- ordered HfS₀.₅Se₁.₅ (#156): PBE+D3(BJ) cell parameter a 3.688 Å, c-axis length 23.96 Å, density 7.367 g/cc, avg. NN distance rNN 2.626 Å
- ErGd₂Pt₂Al₉ intermetallic (#71): PBE+U cell parameter a 4.274 Å, lattice constant b 10.06 Å, c-axis length 12.36 Å
- ordered PdNi₃Ge₀.₅Si₃.₅ (#6), -1.5% uniaxial strain along [010]: GGA-PBEsol cell parameter a 7.790 Å, lattice constant b 3.334 Å, c-axis length 7.833 Å, density 6.834 g/cc, avg. NN distance rNN 2.306 Å, min. Ni–1NN distance 2.240 Å
- Sr₂AlTaO₆ (strontium aluminum tantalum oxide) (#12), +1.5% uniaxial strain along [010]: GGA-PBEsol cell parameter a 9.502 Å, lattice constant b 5.587 Å, c-axis length 5.491 Å, density 6.688 g/cc, avg. NN distance rNN 2.083 Å, min. Ta–1NN distance 1.977 Å
- Al2PBi (R3m): GGA-PBE cell parameter a 4.199 Å, c-axis length 20.78 Å, density 4.615 g/cc, avg. NN distance rNN 2.490 Å, min. P–1NN distance 2.388 Å, largest P–ligand distance in the first coordination shell 2.513 Å
- BAlNP (R3m), +2% biaxial strain in the (0001) plane: GGA-PBEsol cell parameter a 3.222 Å, c-axis length 15.80 Å, density 2.904 g/cc, avg. NN distance rNN 1.780 Å, min. N–1NN distance 1.590 Å, largest N–ligand distance in the first coordination shell 1.590 Å
- Sr2ZrTiO6 (P4/mmm): GGA-PBEsol cell parameter a 4.030 Å, c-axis length 7.998 Å, density 5.246 g/cc, avg. NN distance rNN 2.134 Å
- Ti6AlInC2 (Pmma), -1.5% biaxial strain in the (100) plane: GGA-PBEsol cell parameter a 5.953 Å, lattice constant b 4.107 Å, c-axis length 11.62 Å, density 5.293 g/cc, avg. NN distance rNN 2.230 Å, min. Al–1NN distance 2.845 Å
- ordered Mg₀.₅Zn₀.₅O (#166), +2.4% uniaxial strain along [0001]: GGA-PBE cell parameter a 3.027 Å, c-axis length 15.17 Å, density 5.038 g/cc, avg. NN distance rNN 2.144 Å, min. Mg–1NN distance 2.131 Å, largest Mg–ligand distance in the first coordination shell 2.131 Å
- ZrNbN2 (P4/mmm), +1% uniaxial strain along [001]: GGA-PBEsol cell parameter a 3.151 Å, c-axis length 4.515 Å, density 7.861 g/cc, avg. NN distance rNN 2.228 Å, min. Zr–1NN distance 2.228 Å, largest Zr–ligand distance in the first coordination shell 2.257 Å
- Ga (#64): GGA-PBEsol cell parameter a 4.498 Å, c-axis length 4.511 Å, density 5.970 g/cc, avg. NN distance rNN 2.495 Å, min. Ga–1NN distance 2.495 Å, largest Ga–ligand distance in the first coordination shell 2.772 Å; vs experiment: a = 4.521, b = 7.662, c = 4.527 Å (293 K, on the paper's own axes), density 5.904 g/cm³ (orthorhombic, 302.8 K, solid)
- B2 VRu (#221): GGA-PBEsol cell parameter a 2.969 Å, density 9.642 g/cc, avg. NN distance rNN 2.571 Å; vs experiment: a = 3.003 Å (polycrystal, X-ray diffraction)